r²SCAN predicts that ordered Ba₀.₂₅Sr₀.₇₅Al₂ [P3m1, no. 156] has an electronic density of states near the Fermi level (within about 0.4 eV) of 0.459 states/eV per atom.
r²SCAN predicts that TaNbPt₂Pd₈ [C2/m, no. 12] (+1.5% uniaxial strain along [100]) has an electronic density of states near the Fermi level (within about 0.4 eV) of 0.594 states/eV per atom, a strain energy of 1.792 meV/atom and a uniaxial tensile stress (negative in compression) of 2.399 GPa.
rVV10 predicts that Zr₄Ta₄Se₃S [I4mm, no. 107] (on the lattice of Ti4Ta4Se3S) has an electronic density of states near the Fermi level (within about 0.4 eV) of 0.528 states/eV per atom.
DFT-LDA predicts that PdPt₃Sn₄ [Pm, no. 6] has an electronic density of states near the Fermi level (within about 0.4 eV) of 0.287 states/eV per atom.
GGA-PBEsol gives LaNdRh₄Pt₆ [Immm, no. 71] an electronic density of states near the Fermi level (within about 0.4 eV) of 1.270 states/eV per atom, a near-EF spin polarization of 38.95 % and a largest atomic spin magnetic moment of 2.920 μB.
HISS+SOC predicts that Hf3ZrSe5Te3 [P3m1] (on the lattice of Hf3TiSe5Te3) has an electronic density of states near the Fermi level (within about 0.4 eV) of 0.149 states/eV per atom.
r2SCAN+rVV10 predicts that Zr₄V₃CrGe₄ [C2/m, no. 12] (at 5 GPa) has an electronic density of states near the Fermi level (within about 0.4 eV) of 0.450 states/eV per atom.
r²SCAN predicts that MgPtCu₂ [P4/mmm, no. 123] has an electronic density of states near the Fermi level (within about 0.4 eV) of 0.213 states/eV per atom and a highest Γ-point phonon frequency of the simulation cell of 322.6 cm⁻¹.
optB88-vdW predicts that V₂AlZn₂ [P1, no. 1] has an electronic density of states near the Fermi level (within about 0.4 eV) of 0.756 states/eV per atom.
mBEEF predicts that P₂S₂Se [Immm, no. 71] has an electronic density of states near the Fermi level (within about 0.4 eV) of 0.284 states/eV per atom.
SOGGA gives LaCo₂BGe [I4mm, no. 107] an electronic density of states near the Fermi level (within about 0.4 eV) of 0.580 states/eV per atom.
r²SCAN gives Y₂AgF₈ [C2/m, no. 12] (on the lattice of La2AgF8) an electronic density of states near the Fermi level (within about 0.4 eV) of 0.225 states/eV per atom.
HSE predicts that Pt9AlGa2 [P-3m1] has an electronic density of states near the Fermi level (within about 0.4 eV) of 0.477 states/eV per atom, a highest Γ-point phonon frequency of the simulation cell of 228.9 cm⁻¹ and an excess enthalpy over a mechanical mixture of Pm3̄m Pt₃Al and Pm3̄m Pt₃Ga of 0.369 meV/atom.
DFT-LDA predicts that HfPt4Se9Te [P3m1] (+2.4% biaxial strain in the (0001) plane) has an electronic density of states near the Fermi level (within about 0.4 eV) of 0.301 states/eV per atom.
HSE predicts that LaLuScAg3 [I4/mmm] has an electronic density of states near the Fermi level (within about 0.4 eV) of 0.681 states/eV per atom.
As measured, CoPt (P4/mmm) has an ordered moment of 1.7 μB (for Co, on a powder). r2SCAN+rVV10 predicts that CoPt [Pmma, no. 51] (remark: not the ground state) has an electronic density of states near the Fermi level (within about 0.4 eV) of 0.840 states/eV per atom and a largest atomic spin magnetic moment of 2.190 μB.